Lattice constant c, by material and method

RbSmO2 (R-3m). Calculations give 19.28 Å with PBEsol. In the lab it is 19.55 Å (diffraction).

RbAg2SbS4 (P3221). Calculations give 16.86 Å with HSE06, 16.85 Å with PBE0 and 16.53 Å with PBEsol. In the lab it is 16.7 Å (crystal structure determination).

Co2As (P-62m). Calculations give 3.472 Å with PBEsol. Experiment gives 3.557 Å (Fe2P type).

AgBiP2Se6 (R-3). Calculations give 44.08 Å with HSE06, 45.17 Å with PBE and 39.92 Å with PBEsol. Measurements give 39.636 Å (powder X-ray diffraction).

ErPO4 (I41/amd). Calculations give 5.962 Å with HSE06, 5.909 Å with LDA and 6.013 Å with PBE. In the lab it is 6.007 Å (zircon) and 5.997 Å (diffraction).

LaRu3B2 (P6/mmm). Calculations give 3.024 Å with r2SCAN, 3.027 Å with PBE and 2.989 Å with PBEsol. In the lab it is 3.006 Å (diffraction).

GdNi2Ge2 (I4/mmm). Calculations give 9.839 Å with PBE and 9.718 Å with PBEsol. Experiment gives 9.783 Å (CeAl2Ga2 type).

AgIn5Se8 (P-42m). Calculations give 11.95 Å with r2SCAN and 11.66 Å with PBEsol. Measurements give 11.584 Å (tetragonal P-42m, single crystal, 293 K, single-crystal XRD), 11.622 Å (diffraction) and 11.623 Å (polycrystal, powder X-ray diffraction).